1. Zn20O19 (Pm): HSE theoretical Eg 2.4 eV
2. In3Hf4O12 (R3): r²SCAN theoretical Eg 0.0 eV
3. ZrW2AlC2 (P63/mmc): r²SCAN theoretical Eg 0.0 eV
4. CaCo2O4 (P21/m): r²SCAN theoretical Eg 1.8 eV
5. BaThN2 (P63/mmc): HSE theoretical Eg 1.2 eV
6. rock-salt ScSb (Fm-3m): r²SCAN theoretical Eg 0.0 eV
7. Sr5Cd3Sb3F7 (P4/nmm): HSE theoretical Eg 1.7 eV
8. BaNb4O11 (P6322): G0W0 with spin-orbit coupling theoretical Eg 4.1 eV
9. CuBeAlSi2S7 (P31): DD-r²SCANH with spin-orbit coupling theoretical Eg 3.3 eV
10. BaCd2P2 (P-3m1): HSE theoretical Eg 1.5 eV [expt.: band gap = 1.46 eV (powder, photoluminescence)]
11. BN (F-43m): DD-r²SCANH theoretical Eg 6.7 eV [expt.: band gap = 6.4 eV (cubic)]
12. Sr2La10Ga10HfSiO36 (P3): HSE theoretical Eg 5.5 eV
13. HfVCr (Imma): r²SCAN theoretical Eg 0.0 eV
14. Ta7C3 (C2/m): r²SCAN theoretical Eg 0.0 eV
15. Lu3Zr4O12 (R3): r²SCAN theoretical Eg 0.0 eV
16. Tl2Ge2O7 (C2/m): HSE theoretical Eg 1.9 eV
17. La3Ta2N6 (I4/mmm): r²SCAN theoretical Eg 0.0 eV
18. KLaO2 (P63/mmc): HSE theoretical Eg 5.2 eV